Task: estimate the HISS result for Ga4PAsSb2 in Pmm2, no. 25.
Answer: m_e* 0.10 m0

Q: What does r2SCAN0 give for AlAsO4 in Cmmm, no. 65?
A: The calculated E_g^dir is 4.677 eV.

Q: What does MS2 give for Ga2AlBN4 in P-42m?
A: The formation energy from the elements is -0.69 eV/atom.

Task: estimate the PET-OMAD-S (machine-learned potential) result for NaIn3P2Se2 in P-4m2, no. 115.
Answer: formation energy from the elements -0.48 eV/atom

Q: What does optB88-vdW give for KTlZn2F6 in Fm-3m, no. 225?
A: The average volume per atom is 14.1 Å^3/atom.

Task: estimate the PET-OMat-S (machine-learned potential) result for CoNi2Mn in R-3m, no. 166.
Answer: Hill-averaged shear modulus G_H 95.84 GPa, Young's modulus E in the Hill approximation 239.2 GPa, C11 316.1 GPa, C12 103.9 GPa, C13 57.40 GPa and C33 355.0 GPa

Q: What does PET-MAD-S 1.6+D3(BJ) (machine-learned potential) give for Ba2ZnAsP in Ima2, no. 46?
A: The average volume per atom is 28.8 Å^3/atom.

Task: estimate the HISS result for LiAg in R-3m, no. 166.
Answer: electronic density of states near the Fermi level (within about 0.2 eV) 0.279 states/eV per atom and mean magnitude of the group velocity on the Fermi surface 12.03 10⁵ m/s

Task: estimate the SevenNet-0 (machine-learned potential) result for HfV3Ga2N2 in P3m1, no. 156.
Answer: C44 56.68 GPa, Voigt-Reuss-Hill Poisson ratio ν_VRH 0.368, longitudinal sound velocity v_l (polycrystalline) 5.114 km s⁻¹, transverse elastic wave velocity in the polycrystal 2.334 km s⁻¹ and Debye temperature from elastic wave velocities 334.1 K

Q: What does SCAN give for Hf2Ta3NbC6 in P-3m1, no. 164 (remark: doubtful: it includes the strain energy of another functional's geometry)?
A: The formation energy from the elements is -0.81 eV/atom.

Task: estimate the rVV10 result for VNIBr3 in P-1.
Answer: formation energy from the elements -0.71 eV/atom

Task: estimate the r2SCAN+D3(BJ)-ATM+SOC result for InGa2BP4 in Cm, no. 8.
Answer: formation energy from the elements -0.27 eV/atom

Task: estimate the GGA-PBEsol result for Lu3As2S in P-3m1, no. 164.
Answer: formation energy from the elements -1.66 eV/atom

Q: What does DFT-LDA give for CsK2Nb3O9 in P3m1?
A: The m_h* (harmonic average over directions) is 1.737 m0.

Q: What does GGA-PBEsol give for MnPt7 in I4/mmm, no. 139?
A: The formation energy from the elements is -0.16 eV/atom.

Q: What does GGA-PBEsol give for MgTaN2 in I4_1/amd, no. 141?
A: The average volume per atom is 10.1 Å^3/atom.

Task: estimate the GGA-PBEsol result for AuAlS2 in P3m1.
Answer: m_e* 0.31 m0

Task: estimate the HSE12 result for TaMo8 in I4/mmm.
Answer: average volume per atom 15.6 Å^3/atom

Task: estimate the optB88-vdW result for Ca2Au2AsBi in P3m1, no. 156 (remark: without LO-TO splitting).
Answer: top zone-centre optical mode 201 cm⁻¹

Q: What does r²SCAN give for KLiZn3O4 in Cm, no. 8?
A: The calculated E_g is 2.16 eV.

Task: estimate the PBEsol+DMFT result for SrCu3O4 in Cmmm (-0.5% uniaxial strain along [010]).
Answer: maximum long-time d-shell magnetic moment in the paramagnetic phase 0.469 Bohr magnetons, maximum equal-time d-shell moment 0.910 Bohr magnetons and quasiparticle mass renormalization 3.409

Q: What does r2SCAN+rVV10 give for ZrWSe4 in P2/m, no. 10?
A: The lowest zone-center optical phonon frequency (negative if imaginary) is 77.02 cm⁻¹.

Task: estimate the rVV10 result for HfSn3S3Se5 in P3m1 (+1.5% uniaxial strain along [11-20]) (remark: without LO-TO splitting).
Answer: top zone-centre optical mode 293 cm⁻¹

Q: What does r²SCAN give for Ga4AlSbAs4 in R3m, no. 160?
A: The density ρ is 5.037 g/cm³, the average nearest-neighbor distance is 2.470 Å, the unit cell dimension a is 4.076 Å, the cell length c is 50.01 Å and the mean distance between the antimony site and the 4 closest atoms is 2.589 Å.

Q: What does GGA-PBEsol give for Cu3Ni3Sn2 in Fmmm (+1.5% biaxial strain in the (100) plane)?
A: The electronic density of states near the Fermi level (within about 0.2 eV) is 0.576 states/eV per atom and the half-trace of the in-plane stress tensor (compression negative) is 1.820 GPa.

Task: estimate the r²SCAN result for TaRuAl in Cmcm, no. 63.
Answer: formation energy from the elements -0.47 eV/atom

Q: What does GGA-PBEsol give for PtIr2Cu3 in P-6m2, no. 187 (under biaxial strain of +2.25% in the (0001) plane, other dimensions fixed)?
A: The electronic density of states near the Fermi level (within about 0.2 eV) is 1.202 states/eV per atom, the total energy per atom referenced to zero strain is 25.07 meV per atom and the half-trace of the in-plane stress tensor (compression negative) is 12.48 GPa.

Experiment gives CuAlS2 (chalcopyrite, I-42d) a band gap of 3.49 eV (300 K, direct, electroreflectance).
Task: estimate the r2SCAN+D4 result for CuAlS2 in P3m1.
Answer: calculated E_g 1.54 eV

When MgB2 (P6/mmm) is measured, the volume is 9.68 Å³/atom (diffraction).
Q: What does DFT-LDA give for AlB2-type MgB2 in P6/mmm?
A: The average volume per atom is 9.2 Å^3/atom.

As measured, Ga2AlN3 (alloy, P63mc) has a band gap of 4.09 eV (film, photoluminescence peak).
Q: What does DD-RSH-CAM give for Ga2AlN3 in P3m1?
A: The calculated E_g^dir is 4.145 eV.

Task: estimate the GGA-PBEsol result for TaTiGe2Si2 in C2, no. 5 (in the ZrTiGe2Si2 lattice).
Answer: resistivity ρ at 300 K 20.6 μΩ cm

Task: estimate the r²SCAN result for Mg2Si2PSb2As in C2, no. 5.
Answer: mean nearest-neighbour (NN) distance of arsenic for a coordination number of 4 2.536 Å and mean nearest-neighbour (NN) distance of antimony for a coordination number of 4 2.666 Å